According to PET-OMat, Reuss's bound at 300 K, on a structure that the potential relaxed and DFT didn't, chrysoberyl (beryllium aluminate) has a bulk modulus B of 203 GPa. In the lab, it shows a bulk modulus of 242 GPa.

According to SCAN, elpasolite cesium silver bismuth chloride has an elastic stiffness constant C33 of 50.2 GPa, an elastic stiffness constant C44 of 9.5 GPa and an elastic stiffness constant C66 of 9.5 GPa. When Cs2AgBiCl6 (Fm-3m) is measured, the C44 is 8.55 GPa (single crystal, 293 K, Brillouin light scattering).

According to revPBE, Ce6Si4S17 in P-1 has an E_form of -1.40 eV per atom.

At the B3LYP level, fluorite-type mercuric fluoride shows a computed bandgap of 3.06 eV.

At the revTPSS level, K2Zn(CN)4 in Fd-3m shows a volume of 23.2 Å³/atom. In experiments on it, the volume is 22.41 Å³/atom (diffraction).

According to LAK, cotunnite-type CaH2 in Pnma has an E_form of -0.68 eV per atom. As measured, CaH2 (Pnma) has a formation enthalpy of -186.2 kJ/mol, or -0.6433 eV/atom (298 K).

According to RPBE, InSb2Se4Br in C2/m (remark: it relaxed far from the starting structure) has a computed lowest direct bandgap of 1.30 eV. In the lab, it shows a band gap of 1.35 eV (UV-vis diffuse reflectance).

According to rev-vdW-DF2, rhombohedral perovskite cesium germanium tribromide has an E_form of -1.16 eV per atom.

At the r²SCAN+D4 level, A15 V3Si in Pm-3n shows a net magnetic moment μ of 0.19 μB per atom.

According to vdW-DF-cx, skutterudite cobalt triarsenide has a cell length a of 8.171 angstrom. Measurements on it find a = 8.206 Å (skutterudite, 298 K).

According to G₀W₀@r²SCAN, plus r²SCAN's shift by spin-orbit coupling, potassium trihydrogen selenite in Pbcn (r2SCAN+rVV10 optimized structure) has a computed bandgap of 7.62 eV. In the lab, it shows an optical gap of 4.88 eV (single crystal, 293 K, optical absorption edge).

According to PBE+D3, perovskite KCoF3 in Pm-3m (remark: without LO-TO splitting) has a top zone-centre optical mode of 402 cm⁻¹. In the lab, it shows a highest zone-centre phonon of 423 cm⁻¹ (at room temperature, by infrared reflectivity, on a single crystal).

At the r²SCAN0 level, perovskite KNiF3 in Pm-3m shows an elastic stiffness constant C33 of 178 GPa, an elastic stiffness constant C44 of 41.4 GPa and an elastic stiffness constant C66 of 41.4 GPa.

At the optB86b-vdW level, Ti2Ga in P63/mmc shows an E_form of -0.42 eV per atom. As measured, it has a formation enthalpy of -117 kJ/mol (give or take 0.015, by high-temperature direct synthesis calorimetry).

At the PBE0 level, ZrTe3O8 in Ia-3 (remark: of the electrons alone, at long wavelengths) shows a refractive index of 1.99 and an optical anisotropy Δn of 0.000.

According to PBEsol, C12A7 in I-4 has a cell length a of 11.993 angstrom and a unit cell dimension c of 11.892 angstrom.